nitinol (TiNi) (space group R3̄m, #166) by MS0 -> volume 13.8 Å³ per atom [experiment: TiNi (P21/m): volume 13.69 Å³/atom (diffraction)]
F1 O4 Rb3 Se1 (space group I4/mcm, #140) by PBEsol -> volume 18.9 Å³ per atom